Computed values

Q: What does CAM-B3LYP give for SO₂ (No. 4) (at p = 1 GPa)?
A: The theoretical electronic band gap is 7.44 eV.

Task: estimate the rSCAN result for Sn₃Pb₅O₈ (tin lead oxide) (No. 107).
Answer: theoretical electronic band gap 1.09 eV

Task: estimate the DFT-LDA result for Cu₂CaGeSe₄ (No. 121).
Answer: theoretical electronic band gap 0.49 eV

Task: estimate the HSE06 hybrid DFT result for Ga₇NP₃As₃ (No. 160) (at p = 3 GPa).
Answer: theoretical electronic band gap 0.00 eV

Q: What does HSE06 hybrid DFT give for ZnMn2TiO6 (R3) (+1.5% biaxial strain in the (0001) plane, other dimensions held)?
A: The theoretical electronic band gap is 2.64 eV.

Task: estimate the HISS result for SrPd₂Si₂ (strontium palladium silicide) (No. 129).
Answer: theoretical electronic band gap 0.00 eV

Q: What does r2SCAN meta-GGA give for Al₂Ga₂N₃As (No. 156) (-1.2% uniaxial deformation along [0001])?
A: The theoretical electronic band gap is 0.00 eV.

Task: estimate the PBE0 result for Pb₇SnS₆Se₂ (No. 10) (remark: doubtful: the k-points may have missed a band edge, or a crossing of bands).
Answer: theoretical electronic band gap 1.19 eV

Task: estimate the r2SCAN meta-GGA result for LaCdPO (No. 166).
Answer: theoretical electronic band gap 1.61 eV

Task: estimate the HISS result for CO₂ (No. 225).
Answer: theoretical electronic band gap 0.00 eV

Task: estimate the HSE06 hybrid DFT result for Ag₃AsO₃ (No. 161) (biaxial ε∥ = +1.5%, (0001) plane).
Answer: theoretical electronic band gap 2.94 eV

Task: estimate the DD-RSH-CAM result for C₃H₆MoN₂O₆ (No. 11) (at p = 1.5 GPa).
Answer: theoretical electronic band gap 5.72 eV

Task: estimate the HSE06 hybrid DFT result for Mg2Rh3Pt (R-3m) (at 2.5 GPa).
Answer: theoretical electronic band gap 0.00 eV

Q: What does HSE06 hybrid DFT give for FrKGaAgCl₆ (No. 216)?
A: The theoretical electronic band gap is 2.49 eV.

Q: What does HSE12s give for Zr₂I₄BrCl (No. 6) (at p = 1.5 GPa)?
A: The theoretical electronic band gap is 0.64 eV.

Q: What does HSE06 hybrid DFT give for the Mg-Ni-Al compound Mg₂NiAl (No. 194) (+1.5% uniaxial deformation along [11̄00])?
A: The theoretical electronic band gap is 0.00 eV.

Task: estimate the WC result for CdAl2B6 (P6/mmm).
Answer: theoretical electronic band gap 0.00 eV

Q: What does HSE06 hybrid DFT give for Sr₂ZrNbO₆ (strontium zirconium niobium oxide) (No. 225)?
A: The theoretical electronic band gap is 0.00 eV.

Task: estimate the HSE06@PBE result for t-ZrO₂.
Answer: theoretical electronic band gap 6.09 eV
Experimentally, it has a band gap of 5.8 eV (tetragonal).

Task: estimate the HSE06 hybrid DFT result for the Cu-Co-Sn compound Cu₂CoSn (No. 216) (same cell size and shape as Au₂CoSn).
Answer: theoretical electronic band gap 0.00 eV

Q: What does r2SCAN meta-GGA give for Ca₂ZrO₂Se₂ (No. 139)?
A: The theoretical electronic band gap is 2.34 eV.

Task: estimate the PBEsol+DMFT result for V4W3 (I4/mmm).
Answer: theoretical electronic band gap 0.00 eV

Task: estimate the HSE12s+SOC result for the Zr-Pt-Al compound ZrPtAl (No. 189).
Answer: theoretical electronic band gap 0.00 eV

Q: What does DFT (PBEsol) give for Na₄C₄P₃N (No. 42) (Fmm2 ordering)?
A: The theoretical electronic band gap is 2.37 eV.

Q: What does HSE06 hybrid DFT give for Ta₂NbWSe₈ (tantalum niobium tungsten selenide) (No. 25)?
A: The theoretical electronic band gap is 0.00 eV.

Q: What does vdW-DF-cx give for Nb₆CuAsP (No. 174)?
A: The theoretical electronic band gap is 0.00 eV.

Task: estimate the BEEF-vdW result for the Fe-Pt-Pd compound Fe₄PtPd (No. 216) (+2% uniaxial deformation along [001]).
Answer: theoretical electronic band gap 0.00 eV

Q: What does HSE06 hybrid DFT give for Cr3AgO8 (C2/m)?
A: The theoretical electronic band gap is 1.73 eV.

Q: What does DFT (PBEsol) give for the Mo-Cu-Ni compound Mo₄Cu₃Ni₃ (No. 156)?
A: The theoretical electronic band gap is 0.00 eV.

Q: What does r2SCAN+rVV10 give for CuAg3Mo2Te8 (F222) (+1% biaxial strain in the (010) plane)?
A: The theoretical electronic band gap is 0.18 eV.

Task: estimate the GLLB-SC result for C10F8 (P21/c).
Answer: theoretical electronic band gap 4.45 eV

Task: estimate the GW (G0W0@r2SCAN) result for Ga₂TeSe (No. 156) (P3m1 atomic arrangement with 0% mixed pairs).
Answer: theoretical electronic band gap 1.58 eV
As measured, GaTe0.5Se0.5 (alloy, monoclinic, C2/m) has a band gap of 1.8 eV (nanostructure, photoluminescence).